DFT results

compound & space group & case & functional & remark & result & experiment \\
\hline
BN & Fmm2 & +3% shear strain between [100] and [010] & HISS & - & computed band gap 5.28 eV & unstrained BN (phase not stated): band gap 6.4 eV (300 K, indirect) \\
PtAgKF6 & P312 & - & PET-MAD-S 1.6+D3(BJ) (machine-learned potential) & - & modulus of rigidity (Hill average) 5.44 GPa; polycrystalline Young's modulus (Hill) 15.14 GPa; c11 49.17 GPa; c12 43.78 GPa; c13 20.42 GPa; c33 16.01 GPa & - \\
Cu5Ag & Cmmm & - & HSE & - & lowest optical phonon frequency at Γ (imaginary shown as negative) 108.2 cm⁻¹ & - \\
AlMg3Ba2 & R-3m & - & HSE & - & density of states within about 0.2 eV of the Fermi energy 0.676 states/eV per atom; modulus of rigidity (Hill average) 15.81 GPa; polycrystalline Young's modulus (Hill) 39.37 GPa; c11 47.31 GPa; c12 16.51 GPa; c13 14.56 GPa & - \\
SnIn3Ba2 & Cm & - & r²SCAN & - & crystallographic density Dx 6.129 g/cm3; average nearest-neighbor distance 3.174 angstrom; lattice parameter along the a axis 12.35 angstrom; lattice constant b 4.955 angstrom; lattice constant c 8.298 angstrom; angle β between the conventional lattice vectors a and c 128.0 degrees & - \\
ZrAuGa & P63/mmc & - & PET-OMat-S (machine-learned potential) & - & bulk modulus B 116 GPa & - \\
BaTiO3 & Amm2 & +1.12% shear strain between [100] and [001] & GGA-PBEsol & - & total (electronic + ionic) dielectric constant 67.0 & unstrained BaTiO3 (orthorhombic, Amm2): static permittivity 800 (213 to 268 K, approximate, below 1e8 Hz) \\
KIrSe2 & R-3m & - & r2SCAN+rVV10 & - & ΔEf -0.77 eV/atom & - \\
Hf2CN & P4/nmm & - & r²SCAN & - & ΔEf -1.57 eV/atom & - \\
Co2NiSi2 & P3m1 & - & r²SCAN & - & out-of-plane (c-axis) ρλ product 17.93 10⁻¹⁶ Ω m² & - \\
HgCu2SiSe4 & I-42m & under biaxial strain of -4.5% in the (001) plane & GGA-PBEsol & - & V/N 21.3 Å3/atom & - \\
AgZn3 & I4/mmm & - & optB86b-vdW & - & V/N 15.1 Å3/atom & - \\
InSb & - & - & PET-OMat-S (machine-learned potential) & - & V/N 36.5 Å3/atom & volume 33.85 Å³/atom (diffraction) \\
SiAsS & P-1 & - & rev-vdW-DF2 & - & V/N 23.1 Å3/atom & - \\
ZnFeMn2 & F-43m & - & MS-B86bl & - & density of states within about 0.2 eV of the Fermi energy 1.154 states/eV per atom; average vF 2.466 10⁵ m/s; spin polarization P close to the Fermi level -65.62 %; maximum atom-resolved spin moment 3.573 μB & - \\
GaScMg3O6 & R3m & - & LDA & - & ΔEf -3.05 eV/atom & - \\
Au3Pt & P4/mmm & - & MACE-MPA-0 (machine-learned potential) & - & V/N 17.4 Å3/atom & - \\
ZnBaOSe & P3m1 & - & HSE & - & me* 0.21 mₑ & - \\
C15 ZrCr2 & Fd-3m & - & r²SCAN & - & lowest optical phonon frequency at Γ (imaginary shown as negative) 186.3 cm⁻¹ & - \\
CaBaAs2 & P-6m2 & under uniaxial strain of +1% in the [1-100] direction & r²SCAN & - & lowest optical phonon frequency at Γ (imaginary shown as negative) 96.91 cm⁻¹ & - \\
In5P3As2 & Imm2 & - & PET-MAD-S 1.6+D3(BJ) (machine-learned potential) & - & ΔEf -0.36 eV/atom & - \\
BiCa2K2As & P4mm & under biaxial strain of -0.75% in the (001) plane & HSE & - & computed direct band gap 1.683 eV & - \\
ScCdCuS3 & Cm & - & r²SCAN & doubtful & hole effective mass (harmonic mean over directions) 1.604 mₑ & - \\
Al2SeSCl2 & Pm & - & r2SCAN+D3(BJ) & - & max. Γ phonon freq. (computed cell) 578.6 cm⁻¹; formation energy referenced to the P3m1 phases of AlSCl and AlSeCl 2.697 meV atom⁻¹ & - \\